Calculations on a (01-18) slab of TiV2C2 (No. 166) with r2SCAN yield a work function of 3.9 eV.
With r2SCAN, we obtain for Y12Co6Ga (Im-3) a bulk modulus of 52 GPa.
Calculations on SrAlSi5O2N7 (No. 1) with diffusion Monte Carlo on cohesion (with LDA's fixed nodes) yield a cohesive energy by diffusion Monte Carlo of 6.03 eV per atom.
Calculations on ScHBr2 (No. 194) with r2SCAN yield a volume of 20 Å³ per atom.
Calculations on the (102) surface of stannite Cu2CdSiTe4 (I-42m) with r2SCAN yield a surface energy of 0.4 J/m².
Calculations on ScTiO (No. 129) with the RPA on formation and cohesion (on r²SCAN's orbitals) (remark: from hcp Ti) yield a formation energy by the RPA of -2.04 eV per atom.
Calculations on GaAl7N8 (Cm) with r2SCAN yield a density of 3.65 g/cm³, an energy above competing phases of 3 meV/atom and a cohesive energy of 5.65 eV/atom.
With HSE06, we obtain for NaLa2OsO6 (P21/c) a mean altermagnetic splitting in HSE06 of 0.0141 eV.
Calculations on RbCrF5 (No. 26) with r²SCAN+U yield an energy of formation of -2.9 eV per atom.
With r²SCAN+rVV10, we obtain for a (10-1) slab of beta-bismuth monoiodide a surface energy of 0.2 J/m².
With r²SCAN+rVV10, we obtain for Tb3ThC2 (R-3m) an energy of formation of -0.4 eV per atom.
With r2SCAN, we obtain for Mn12Fe17 (No. 217) a volume of 12 Å³ per atom.
Calculations on LiPt7 (No. 225) with r2SCAN yield a volume of 15 Å³ per atom. Experiment gives it a volume of 14.41 Å³/atom (diffraction).
With r²SCAN+rVV10, we obtain for a (100) slab of CaCdTe2 (No. 122) a surface energy of 0.3 J/m².
Calculations on Rb8Co3O8 (No. 82) with r2SCAN yield an energy of formation of -1.2 eV per atom.
With r2SCAN, we obtain for a (01-12) slab of AgAu (No. 166) a surface energy of 0.9 J/m².
Calculations on Ge2VO6 (C2/c) with r²SCAN+U yield a largest atomic moment of 0.80 μB, a magnetisation of 0.10 T and a lead of parallel spins over the best other order of 1 meV per magnetic atom.
Calculations on a (001) slab of arsenopyrite-type FeSbS (without spin polarization) with r2SCAN yield a surface energy of 1.1 J/m².
With r²SCAN+DMFT at 600 K with a fixed double counting, paramagnetic, we obtain for Ti5Ge3 (No. 193) (double counting: fixed, bands: r2scan, kelvin: 600) a paramagnet's gap by DMFT of 0.0 eV and a mass enhancement by DMFT of 1.22. Experimentally, Ti5Ge3 (P63/mcm) has a band gap of 0 eV (metallic, no gap).
Calculations on SrB2C2 (I4/mcm) with r2SCAN yield a volume of 12 Å³ per atom.
With r2SCAN, we obtain for ScAuGe (P63mc) a bulk modulus of 112 GPa.
With r2SCAN, we obtain for La3NiAlS7 (No. 173) a net moment of 0.0 μB per atom.
Calculations on SrYSi4N7 (No. 186) with r2SCAN yield an energy of formation of -1.5 eV per atom.
Calculations on a (103) slab of Li2Sr3Sc2O5S2 (No. 139) with r2SCAN yield a surface energy of 0.9 J/m².
With r²SCAN+rVV10, we obtain for Rb2Sb2Te5 (P-1) a shear modulus of 7 GPa and a Young's modulus of 17 GPa.
With rev-vdW-DF2, we obtain for bismuth disulfide (No. 12) a volume of 24 Å³ per atom.
Calculations on Mn2FeSbO6 (No. 14) with r2SCAN yield a net moment of 0.5 μB per atom. When Mn2FeSbO6 (ilmenite-type, Fe/Sb disordered, R-3) is measured, the saturation moment per atom is 0.435 μB (ceramic, 10 K, SQUID magnetometry).
Calculations on V5Ge4 (No. 62) with r2SCAN yield a largest atomic moment of 1.79 μB, a magnetisation of 0.00 T and a size of the spin polarisation at Fermi level of 0.00 %.
Calculations on ZrSe3 (P21/m) with rev-vdW-DF2 yield an energy of formation of -1.1 eV per atom.
With HSE06, we obtain for Ga2GeO5 (No. 58) a calculated band gap of 4.5 eV.
Calculations on BaMg2O3 (Immm) with AFQMC on cohesion (with the RPA's size correction) yield a cohesive energy by AFQMC of 5.12 eV per atom and a share of the cohesive energy that comes from correlation of 34 %.
Calculations on CaSnF6 (Fm-3m) with r2SCAN yield a volume of 19 Å³ per atom.